First-principles data

* WTi3Se5Te3 (P3m1): HSE06 computed band gap 0.00 eV
* MgZnO2 (P3m1): GW (G₀W₀@PBE) computed band gap 3.52 eV [measured: MgZnO2 (alloy, P63mc): band gap = 4.5 eV (film)]
* wurtzite MgO (P63mc): GW (G₀W₀@PBE) computed band gap 5.77 eV [measured: MgO (NaCl type, Fm-3m): band gap = 8.0 eV]
* Ge2Sc2Te5 (P-3m1), +2.4% biaxial strain in the (0001) plane: LDA computed band gap 0.69 eV